Calculated properties

formula  symmetry  case  theory  remark  result  lab value
tetragonal HfZrCSi  P4/mmm, #123  -  AM05  -  average volume per atom 15.6 Å^3/atom  -
tetragonal GeSiC2  P-4m2, #115  -1% biaxial strain in the (100) plane  PET-OMat-S+D3(BJ) (machine-learned potential)  -  average volume per atom 10.9 Å^3/atom  -
tetragonal TiNbMoAl5  P4/mmm, #123  -  GGA-PBEsol  -  lattice parameter a 3.896 Å; unit-cell parameter c 8.219 Å; density 4.946 g cm⁻³; mean distance to the closest neighbouring atom 2.755 Å  -
rhombohedral zinc silicon nitride (ZnSiN2)  R3m, #160  -1.5% biaxial strain in the (0001) plane  HSE06@PBE  -  calculated E_gap 2.34 eV  -
tetragonal Nb2Si2CN  P4mm, #99  -  r²SCAN  -  DOS within ~0.2 eV of EF 0.311 states/eV per atom  -
AlB2-type titanium diboride  -  -  GGA-PBEsol  -  average volume per atom 8.4 Å^3/atom  volume 8.55 Å³/atom (diffraction)
ZrTaC2  P4/mmm  -  GGA-PBEsol  -  elastic constant C13 108.7 GPa; elastic constant C33 670.6 GPa; elastic constant C44 184.6 GPa; Poisson's ratio (Voigt–Reuss–Hill average) 0.205; speed of sound (longitudinal, polycrystalline) 7.391 km s⁻¹; transverse elastic wave velocity in the polycrystal 4.502 km s⁻¹  -
W7Ti  Pm-3  -  GGA-PBEsol  -  bulk resistivity at room temperature 34.3 uOhm cm  -
rock-salt yttrium monoselenide  Fm-3m, #225  -  GGA-PBEsol  -  DOS within ~0.2 eV of EF 0.490 states/eV per atom; mean Fermi velocity ⟨vF⟩ 8.542 10⁵ m/s; isotropically averaged Drude plasma energy 6.529 eV; ⟨ρλ⟩ (orientational average) 10.45 10⁻¹⁶ Ω m²  -
rock-salt strontium monotelluride  Fm-3m, #225  +1.6% biaxial strain in the (001) plane  GW (G0W0 from PBE)  -  calculated E_gap 2.86 eV  unstrained SrTe (Fm-3m): smallest direct gap 3.6 eV (optical spectroscopy)
tetragonal RuSiO4  I41md, #109  -  GGA-PBEsol  -  DOS within ~0.4 eV of EF 0.343 states/eV per atom; modulus of rigidity (Hill average) 151.1 GPa; Young's modulus (Voigt–Reuss–Hill average) 385.9 GPa; ω_max(Γ) of the simulation cell 849.0 cm^-1; energy of mixing ΔE_mix (reference states: SiO2 and RuO2, both in space group P42/mnm) 77.95 meV/atom; Poisson's ratio (Voigt–Reuss–Hill average) 0.277  -
alpha-titanium  P63/mmc, #194  -1.6% biaxial strain in the (0001) plane  r²SCAN  without LO-TO splitting  highest-frequency Γ mode without LO–TO splitting 181 cm^-1  -
BaMg2Sb2  P-3m1  +1.6% biaxial strain in the (0001) plane  HSE06@PBE  -  calculated Eg (direct) 1.901 eV  -
tetragonal LaRuSi3  I4mm, #107  -  r²SCAN  -  ρ0λ along c 12.48 10⁻¹⁶ Ω m²  -
CaNiCl3  Pm-3m  -  GGA-PBEsol  -  average volume per atom 19.5 Å^3/atom  -
cubic CaMg3O4  Pm-3m, #221  -  r²SCAN  -  E_f -2.93 eV per atom  -